Calculated properties

Crystal; Symmetry; Case; Theory; Remark; Result; observed
TiGaRuIr; R-3m, #166; 2/2 superlattice; DFT-PBEsol; -; incompressibility 243 GPa; -
SiSSe; C2/m, #12; -; r2SCAN+D3(BJ); -; volume per atom 26.2 Å^3/atom; -
Ba2ZrTiO6; Cmcm, #63; 2/2 superlattice; DFT-HSE06; -; average bond length from Zr to its 6 closest atoms 2.094 angstrom; -
Ni2CuAuSn8; P4/mmm, #123; 1/1 superlattice; DFT (LDA); doubtful: it includes the strain energy of another functional's geometry; ΔH_f -0.14 eV atom⁻¹; -
NaLiLaBiSe4; Pm, #6; 2/2 superlattice; DFT-PBEsol; -; directional harmonic mean hole mass ⟨1/m_h*⟩⁻¹ 0.390 m_0; -
Heusler FeCo2Ga; -; -; DFT-r2SCAN; -; volume per atom 11.4 Å^3/atom; volume 11.80 Å³/atom (diffraction)
LaAgCdP2; P3m1, #156; -; DFT-r2SCAN; -; electron effective mass m* 0.42 m_0; -
TiPtPdAu; I-4m2, #119; -; OFR2; doubtful: it includes the strain energy of another functional's geometry; ΔH_f -0.67 eV atom⁻¹; -
Ag8InSbBi2; P-4m2, #115; 2/2 superlattice; DFT-r2SCAN; -; "ρ 9.924 g cm⁻³; ⟨d_NN⟩ 2.938 angstrom; lattice parameter a 5.635 angstrom; unit cell dimension c 15.99 angstrom; average bond length from Sb to its 16 closest atoms 3.375 angstrom; average bond length from In to its 16 closest atoms 3.324 angstrom"; -
damiaoite (PtIn2); -; -; DFT-r2SCAN; -; volume per atom 22.0 Å^3/atom; volume 21.48 Å³/atom (diffraction)
Ca4CdSnPb; R3m, #160; 1/1 superlattice; MACE-MPA-0 (machine-learned potential); -; "G_VRH 20.13 GPa; Young's modulus (Voigt–Reuss–Hill average) 49.56 GPa; largest normal-mode wavenumber at the simulation cell's Brillouin-zone center 157.6 cm^-1; isotropic Poisson ratio (VRH) 0.231; aggregate compressional wave velocity V_P 3.598 km s⁻¹; S-wave velocity of the polycrystalline material 2.128 km s⁻¹"; -
Mg2Au4AlGa; P-6m2, #187; 2/2 superlattice; DFT-PBEsol; -; volume per atom 17.9 Å^3/atom; -
MgTaPt2; P4/mmm, #123; -; DFT-r2SCAN; -; "elastic stiffness coefficient c33 245.8 GPa; elastic stiffness coefficient c44 118.4 GPa; isotropic Poisson ratio (VRH) 0.276; aggregate compressional wave velocity V_P 4.423 km s⁻¹; S-wave velocity of the polycrystalline material 2.460 km s⁻¹; θ_D from the mean sound velocity 324.7 K"; -
Fe2GaGe; Fm-3m, #225; -; DFT-PBEsol; -; "ρ 9.048 g cm⁻³; ⟨d_NN⟩ 2.474 angstrom; lattice parameter a 5.713 angstrom; average bond length from Fe to its 8 closest atoms 2.474 angstrom"; -
In2Ga2P2AsSb; C2, #5; 1/1 superlattice; DFT-r2SCAN; -; volume per atom 25.6 Å^3/atom; -
MgAgAs; P4/nmm, #129; -; r2SCAN+D3(BJ); -; density of states within about 0.4 eV of the Fermi energy 0.054 states/eV per atom; -
Bi4TeSeS; R-3m, #166; 2/2 superlattice; HISS+SOC; -; computed E_gap 0.00 eV; -
Rb2Cu2SSe; Amm2, #38; -; PBE0; -; computed E_gap 3.45 eV; -
TaWCo8Cu2; P-4m2, #115; 2/2 superlattice; DFT-r2SCAN; -; "ρ 11.21 g cm⁻³; ⟨d_NN⟩ 2.446 angstrom; lattice parameter a 4.655 angstrom; unit cell dimension c 13.17 angstrom; average bond length from Ta to its 16 closest atoms 2.770 angstrom; average bond length from W to its 16 closest atoms 2.750 angstrom"; -
Al2SeS; Cmmm, #65; 1/1 superlattice; PBE0; -; computed E_gap 1.70 eV; -
Ca4NiCo3; Pmm2, #25; -; DFT-r2SCAN; -; magnetization M 0.49 μB/atom; -
RbBrF; I4/mmm, #139; -; PET-MAD-S 1.6+D3(BJ) (machine-learned potential); -; "elastic stiffness coefficient c44 4.84 GPa; isotropic Poisson ratio (VRH) 0.320; aggregate compressional wave velocity V_P 3.114 km s⁻¹; S-wave velocity of the polycrystalline material 1.602 km s⁻¹; θ_D from the mean sound velocity 180.0 K"; -
Sc4ZrTiO2; P-6m2, #187; 1/1 superlattice; DFT-HSE06; -; density of states within about 0.4 eV of the Fermi energy 0.611 states/eV per atom; -
LaGaTe2; Pmn21; -; DFT-HSE06; -; computed E_gap 1.74 eV; -